Crystal, Space group, Functional, Heat of formation [eV/atom], observed
chalcopyrite MnGeAs₂, -, r²SCAN+rVV10, -0.2, -
filled skutterudite CeRu₄P₁₂, -, GGA-PBE, -0.7, -
L12 Pd₃Sn, -, AM05, -0.6, -
wittichenite (BiCu₃S₃), -, "HSE06, corrected for spin-orbit coupling", -0.3, "formation enthalpy -210 kJ/mol (at 298 K, by electromotive force measurements)"
Ba₂In₂Se₅, Pbca, revTPSS, -1.3, -
hexagonal perovskite Ba₅Ta₄O₁₅, -, GGA-PBEsol, -3.1, -
Ti₃O₅(OH)₂, C2/m, HSE, -2.6, -
Ti3SiC2, P63/mmc, PBE+D3, -0.9, -
wurtzite MgTe, -, "r²SCAN+rVV10, corrected for spin-orbit coupling", -1.0, "formation enthalpy -208 kJ/mol, or -1.08 eV/atom (powder, tabulated experimental enthalpy)"
Cu₂ZnGeSe₄, I-4, optB86b-vdW, -0.3, -
K₂WO₄, C2/m, r²SCANh, -2.3, "formation enthalpy -1581.6 kJ/mol (monoclinic, 298 K)"
hauerite (MnS₂), Pa-3, LDA, -0.6, "formation enthalpy -0.7732 eV/atom (hauerite, 298 K)"
perovskite NaOsO₃, -, r²SCAN, -1.5, -
LiBa₄Ga₅Se₁₂, P-42₁c, MS2, -1.3, -
Cs₅P₅Se₁₂, P-4, vdW-DF2, -0.6, -
Sc₅Ga₃, P6₃/mcm, LDA, -0.6, "formation enthalpy -475.2 kJ/mol, or -0.6156 eV/atom (powder, 298 K, direct synthesis calorimetry)"
vacancy-ordered double perovskite Cs₂TeBr₆, Fm-3m, LAK, -1.2, -
IrGe, Pnma, "r²SCAN, corrected for spin-orbit coupling", -0.3, formation enthalpy -66.21 kJ/mol (direct synthesis calorimetry)
KPb₂Cl₅, P2₁/c, RPBE, -1.4, -
KCu₄AsS₄, P2₁, rev-vdW-DF2, -0.4, -
zincblende GaP, F-43m, r²SCANh, -0.6, "formation enthalpy -100 kJ/mol (298 K, thermochemical tables)"
SrMg₃SiN₄, I4₁/a, GGA-PBE, -1.0, -
B1 PbSe, -, RPBE, -0.5, formation enthalpy -102.9 kJ/mol (298 K)
H₄B₂O₄, P2₁/c, optB88-vdW, -1.4, "H4B2O4 (phase not stated): formation enthalpy -1410 kJ/mol, or -1.461 eV/atom (single crystal, 298.15 K, solution reaction calorimetry)"
LiCaAlF6, P-31c, HSEsol, -3.8, -
TlBiTe₂, R-3m, LDA, -0.3, -
CsBa₂SnS₄Cl, P2₁/c, SCAN, -1.8, -
pyrochlore La2Hf2O7, Fd-3m, rVV10, -3.8, -
perovskite KZnF₃, -, r²SCAN+D3, -2.9, -
smithsonite (ZnCO3), R-3c, optB86b-vdW, -1.5, "formation enthalpy -818.9 kJ/mol (smithsonite, 298.15 K, solubility)"
B2 YIr, -, r²SCAN0, -1.0, "formation enthalpy -132 kJ/mol (powder, direct synthesis calorimetry at 1473 K)"
PtSe₂, P-3m1, revPBE+D3, -0.4, -